Q: What does N12 give for Cd3S2Se in R3m, no. 160?
A: The calculated lowest direct band-gap energy E_dir is 0.917 eV.

Q: What does EAM (force field) give for W3Co4Ag in P3m1, no. 156?
A: The elastic modulus C44 is 51.35 GPa, the isotropic Poisson ratio (VRH) is 0.359, the speed of sound (longitudinal, polycrystalline) is 4.129 km/s, the vt (polycrystal) is 1.936 km/s and the Debye temperature from elastic wave velocities is 266.2 K.

Q: What does HSE give for YRu3AlSb in P-6m2, no. 187 (remark: doubtful)?
A: The E_f is -0.46 eV/atom.

Q: What does SevenNet-l3i5 (machine-learned potential) give for FeGe2 in P42/mnm?
A: The volume per atom is 17.5 A^3/atom.

As measured, In2Zn2O5 (phase not stated) has a band gap of 2.9 eV (3.6e+20 carriers per cm³).
Q: What does revTPSS give for In2Zn2O5 in P-3m1, no. 164?
A: The calculated Eg is 1.05 eV.

Task: estimate the HSE03 result for Ti3Mo5 in P4/mmm, no. 123 (+2.4% (110) biaxial strain, out-of-plane dimension fixed).
Answer: electronic DOS in a window of about ±0.2 eV centered on the Fermi energy 1.011 states/eV per atom, E_strain 21.82 meV per atom and average in-plane normal stress (+ tensile, − compressive) 9.069 GPa

Q: What does r²SCAN give for LiMgAg2Au3 in C2, no. 5?
A: The Debye temperature from elastic wave velocities is 189.2 K.

Q: What does HSE12s give for Ta3Zr2CN4 in P3m1, no. 156?
A: The electronic DOS in a window of about ±0.2 eV centered on the Fermi energy is 0.429 states/eV per atom.

Task: estimate the DD-r²SCANH result for Ca3Ga3Sn2VO14 in P321, no. 150 (lattice fixed to that of Ca3Al3Sn2VO14) (remark: doubtful).
Answer: k at 589 nm 0.000

Q: What does PBEsol+DMFT give for KRuO3 in Pm-3m?
A: The largest lasting magnetic moment of any d shell in the paramagnetic regime is 0.707 μB, the highest instantaneous on-site magnetic moment of the d electrons is 1.790 μB and the quasiparticle mass enhancement 1/Z is 1.576.

Q: What does HSE06+D3(BJ) give for HfTaSe4 in P-3m1?
A: The calculated Eg is 0.00 eV.

Q: What does GGA-PBEsol give for ordered Sr0.5Ca0.5HfO3 in Pmn21, no. 31?
A: The E_f is -3.51 eV/atom.

Q: What does HSE give for ZnAlSbS in R3m, no. 160?
A: The calculated Eg is 0.65 eV.

Task: estimate the HSE result for Fe5Co2Ni5 in C2/m.
Answer: calculated Eg 0.00 eV

Q: What does PBEsol+SOC give for FeIn4 in Im-3m, no. 229 (parallel spin alignment)?
A: The electronic DOS in a window of about ±0.4 eV centered on the Fermi energy is 0.465 states/eV per atom, the largest local spin magnetic moment μ_spin is 1.808 μB and the largest orbital moment magnitude on any atom is 0.061 μB.

Q: What does TPSSh give for ordered GeS0.25Te0.75 in R3m, no. 160?
A: The calculated lowest direct band-gap energy E_dir is 0.667 eV.

Task: estimate the GGA-PBEsol result for C38-type manganese aluminum germanide.
Answer: E_f -0.24 eV/atom

Q: What does TPSSh give for LiNbO3-type zinc metagermanate in R3c, no. 161 (pressure: 3 GPa)?
A: The calculated Eg is 3.11 eV.

Task: estimate the r²SCAN result for ordered Sn0.5Ge2Si0.5N4 in I-4, no. 82.
Answer: electron effective mass 0.23 m0

Q: What does PET-OMat-S (machine-learned potential) give for Mn2Fe9Co in P-6m2, no. 187 (uniaxially strained by -3% along [0001])?
A: The volume per atom is 10.1 A^3/atom.

Q: What does r²SCAN give for Ta5WCo4 in P4/mmm, no. 123 (lattice fixed to that of Ta5WMo4)?
A: The vt (polycrystal) is 2.089 km/s and the Debye temperature from elastic wave velocities is 272.5 K.

Q: What does r²SCAN give for Rb2InBiCl6 in R3 (on the lattice of K2InBiCl6)?
A: The electron effective mass is 0.51 m0.

Task: estimate the HSEsol result for VAg3 in I4/mmm, no. 139 (remark: not the ground state).
Answer: net magnetic moment μ 0.91 μ_B/atom

As measured, TaN (P-62m) has a volume of 11.34 Å³/atom (diffraction).
Q: What does AM05 give for TaN in P-62m?
A: The volume per atom is 11.2 A^3/atom.

Task: estimate the r²SCAN-L result for BeZn6Te7 in R3, no. 146.
Answer: electron effective mass 0.13 m0

Q: What does HSE06+D3(BJ) give for C4H12F4O2Se2Sn2 in P-1, no. 2 (pressure: 1 GPa)?
A: The calculated lowest direct band-gap energy E_dir is 4.935 eV and the directionally averaged hole effective mass (harmonic mean) is 1.946 m0.

Q: What does GGA-PBEsol give for CsGeTaS5 in P-1, no. 2 (pressure: 3 GPa)?
A: The directionally averaged hole effective mass (harmonic mean) is 0.461 m0.

Q: What does GGA-PBEsol give for SrAsP2 in P-1?
A: The bulk modulus is 49 GPa.

Q: What does GGA-PBEsol give for Cu2HfTe3 in C2/m, no. 12 (uniaxially strained by -2.4% along [100]) (remark: doubtful: the gap is so narrow that the bands may be crossed or inverted)?
A: The calculated lowest direct band-gap energy E_dir is 0.279 eV.

Task: estimate the rev-vdW-DF2 result for H4PdO2I2 in Pmna, no. 53 (pressure: 2.5 GPa).
Answer: volume per atom 15.3 A^3/atom

Task: estimate the GGA-PBEsol result for rutile molybdenum(IV) oxide ((110) plane strained biaxially by -1.5%).
Answer: net magnetic moment μ 0.33 μ_B/atom

Q: What does HISS give for Nb2Co3Zn2 in R-3m, no. 166 ((10-10)-layered antiferromagnetic order) (remark: doubtful: the cells may be in different spin or electronic states, so their differences needn't come from the stated change)?
A: The electronic DOS in a window of about ±0.4 eV centered on the Fermi energy is 0.341 states/eV per atom and the largest local spin magnetic moment μ_spin is 1.905 μB.